formula; space group; system; observed; method; remark; result
CdS4Sc2; P-42m; -; -; HSE06; -; mean atomic volume 26.7 Å³/atom
NiTi2W; Fm-3m; -; -; MACE-MPA-0 (machine-learned potential); -; "shear modulus (VRH average) 60.58 GPa; Young's modulus (Voigt–Reuss–Hill average) 163.2 GPa; stiffness matrix element C11 261.7 GPa; stiffness matrix element C12 135.5 GPa; stiffness matrix element C44 58.97 GPa; ν_VRH 0.347"
MgBePH; P3m1; -; -; MACE-MPA-0 (machine-learned potential); without LO-TO splitting; highest Γ-point phonon frequency 1411 1/cm
HfSe3; P21/m; -; -; optB88-vdW; -; lowest q = 0 optical phonon frequency ν_opt (minus sign if imaginary) 44.48 1/cm
BaCa2O3S3Zn3; R3; -; -; WC; -; average electron effective mass 0.24 m_0
ordered Ba0.5Sr0.5F; R-3m; -1.5% (0001) biaxial strain; -; HSE12s; -; lowest q = 0 optical phonon frequency ν_opt (minus sign if imaginary) 75.43 1/cm
Hg3MgSe3Te; Pmm2; -; -; r²SCAN; -; formation energy -0.52 eV atom⁻¹
BiGaO3; R3c; keeping the BiAlO3 lattice; -; DD-RSH-CAM; -; theoretical energy band gap 4.69 eV
Ta4WMo; P4/mmm; -; -; vdW-DF3-opt1; without LO-TO splitting; highest Γ-point phonon frequency 217 1/cm
AuGa2La3; P4/mmm; -; -; r²SCAN; -; theoretical energy band gap 0.00 eV
ordered Cd0.5Hg0.5Se; Cm; -1.5% (001) biaxial strain; -; r²SCAN; -; "E_strain 2.392 meV/atom; mean in-plane stress σ∥ (positive = tensile) -0.881 GPa"
AuCl6Cs; R-3; -; -; r²SCAN; -; static dielectric constant 6.0
Sc2CH2; P-3m1; -; -; LDA; -; mean atomic volume 10.2 Å³/atom
N2NaNb; R-3m; -; -; PBEsol; without LO-TO splitting; highest Γ-point phonon frequency 648 1/cm
KP2RbZn2; P-3m1; -; -; M06-SX; -; theoretical Eg (direct) 1.394 eV
Cu3S4Sb; P-43m; -2.4% axial strain in the [111] direction; Cu3S4Sb (I-42m): highest zone-centre phonon = 344 cm⁻¹ (film, Raman); PBEsol; without LO-TO splitting; highest Γ-point phonon frequency 316 1/cm
AlAsIn2Sb2; P3m1; +2% (0001) biaxial strain; -; r²SCAN; -; lowest q = 0 optical phonon frequency ν_opt (minus sign if imaginary) 26.22 1/cm
AlInMgS4; P222; -; -; PBEsol; -; formation energy -1.00 eV atom⁻¹
Al3Ru4W; Pmmm; -; -; WC; -; average DOS within approximately ±0.2 eV of the Fermi level 0.455 states/eV per atom
NaScW2O8; I-4; -; NaScW2O8 (P2/c): density = 6.34 g/cm³ (single crystal); HSE06; -; "ρ 6.663 g/cc; mean distance to the closest neighbouring atom 1.875 angstrom; a 5.064 angstrom; lattice constant c 10.96 angstrom; average Sc-site bond length (8 nearest neighbors) 2.270 angstrom"
AuSr2; Pnnm; -; -; PET-MAD-S 1.6 (machine-learned potential); -; "shear modulus (VRH average) 8.70 GPa; Young's modulus (Voigt–Reuss–Hill average) 23.02 GPa; ν_VRH 0.323; speed of sound (longitudinal, polycrystalline) 2.585 km/s; transverse wave speed cT in a polycrystalline solid 1.321 km/s; Debye temperature from elastic wave velocities 127.5 K"
CoNi2Ga; P4/mmm; -2% uniaxial strain along [001]; -; PBEsol; -; mean atomic volume 11.0 Å³/atom
ScNb2Mn3; P4/mmm; -; -; MS-PBEl; doubtful: it relaxed to a cell whose proportions differ from the given one's by over 8%; "average DOS within approximately ±0.2 eV of the Fermi level 0.970 states/eV per atom; spin polarization P close to the Fermi level -38.24 %; largest local magnetic moment (spin contribution) 3.030 μ_B"
GeO8TiZr2; Cmm2; -; -; r²SCAN; -; mean atomic volume 11.3 Å³/atom